Simulation summary

Compound; Symmetry; Method; Remark; ΔEf [eV per atom]; experiment
HfSn3Se8 (hafnium tin selenide); I-42m; GGA-PBEsol; -; -0.42; -
GdV2Ge2 (gadolinium vanadium germanide); I4/mmm; GGA-PBE; -; -0.53; -
CsRbSnBrI5; Imm2; r2SCAN meta-GGA; doubtful: it includes the strain energy of another functional's geometry; -1.25; -
C2 Nb1 Si1; P3m1; GGA-PBEsol; -; 0.03; -
VZrTi2N4 (vanadium zirconium titanium nitride); C2/m; r2SCAN+D3(BJ); doubtful: it includes the strain energy of another functional's geometry; -1.82; -
AgCuTa2O6; R32; GGA-PBE; doubtful: it includes the strain energy of another functional's geometry; -1.94; -
Ga1 Ge1 Sb3 Te7; P3m1; PET-OMAD-S (machine-learned potential); doubtful: it includes the strain energy of another functional's geometry; -0.13; -
Sc2BiFeO6 (scandium bismuth iron oxide); Cm; GGA-PBEsol; -; -2.28; -
alpha-cristobalite SiO2; P41212; GGA-PBE; -; -2.77; formation enthalpy = -908.3 kJ/mol (298 K)
Hf2ZrO6 (hafnium zirconium oxide); Immm; MACE-MPA-0 (machine-learned potential); -; -3.59; -
Ta2NbMoC4 (tantalum niobium molybdenum carbide); R3m; MS2; doubtful: it includes the strain energy of another functional's geometry; -0.37; -
L12 TiAl3; -; GGA-PBE; doubtful: it includes the strain energy of another functional's geometry; -0.37; TiAl3 (I4/mmm): formation enthalpy = -149.6 kJ/mol (from fcc Al and alpha-Ti)